PBEsol run on PtRhCu6 [P-6m2] finished: density of states within about 0.2 eV of the Fermi level = 0.588 states/eV per atom, shear modulus (Hill average) = 46.89 GPa, Young's modulus (Hill average) = 130.2 GPa, elastic constant C11 = 263.0 GPa, elastic constant C12 = 192.5 GPa, elastic constant C13 = 131.3 GPa
PBE run on δ-Pd2Al3 finished: density of states within about 0.2 eV of the Fermi level = 0.242 states/eV per atom
PBEsol run on rock-salt titanium monocarbide [Fm-3m] finished: density of states within about 0.2 eV of the Fermi level = 0.150 states/eV per atom, Drude plasma energy (mean over directions) = 3.567 eV, resistivity times mean free path, ρλ (mean over directions) = 23.99 10⁻¹⁶ Ω m², mean Fermi velocity = 5.667 10⁵ m/s
PBEsol run on LiPd2Ge [Fm-3m], in the LiPd2Sn lattice finished: density of states within about 0.2 eV of the Fermi level = 0.508 states/eV per atom, mean Fermi velocity = 6.413 10⁵ m/s
WC run on VGa2 [P6/mmm] finished: density of states within about 0.2 eV of the Fermi level = 0.721 states/eV per atom, mean Fermi velocity = 2.810 10⁵ m/s
LDA run on PtAlCu2 [I-4m2] finished: density of states within about 0.2 eV of the Fermi level = 0.329 states/eV per atom, mean Fermi velocity = 7.969 10⁵ m/s
r²SCAN run on ZrWC [P3m1] finished: density of states within about 0.2 eV of the Fermi level = 0.326 states/eV per atom, mean Fermi velocity = 2.230 10⁵ m/s
rev-vdW-DF2 run on Sc3AlC [Pm-3m], in the Ti3AlC lattice (remark: doubtful) finished: density of states within about 0.2 eV of the Fermi level = 0.239 states/eV per atom
PBEsol run on LiGaSb [P63mc], on the lattice of LiGaGe finished: density of states within about 0.2 eV of the Fermi level = 0.450 states/eV per atom, Drude plasma energy (mean over directions) = 6.869 eV, Drude plasma energy (in the basal plane) = 6.848 eV, Drude plasma energy (along c) = 6.910 eV, resistivity times mean free path, ρλ (mean over directions) = 9.641 10⁻¹⁶ Ω m², resistivity times mean free path, ρλ (in the basal plane) = 9.754 10⁻¹⁶ Ω m²
optB88-vdW run on Na [Im-3m] finished: density of states within about 0.2 eV of the Fermi level = 0.426 states/eV per atom, mean Fermi velocity = 11.44 10⁵ m/s, Drude plasma energy (mean over directions) = 6.255 eV, resistivity times mean free path, ρλ (mean over directions) = 13.81 10⁻¹⁶ Ω m²; vs lab value: plasma energy 5.7 eV (by fitting optical data)
WC run on C15 ZrZn2 [Fd-3m], uniaxial strain ε = -3% along [001] finished: density of states within about 0.2 eV of the Fermi level = 1.203 states/eV per atom
LDA run on rock-salt scandium monoselenide finished: density of states within about 0.2 eV of the Fermi level = 0.575 states/eV per atom, mean Fermi velocity = 6.805 10⁵ m/s, shear modulus (Hill average) = 48.70 GPa, Young's modulus (Hill average) = 125.5 GPa, elastic constant C11 = 245.0 GPa, elastic constant C12 = 26.00 GPa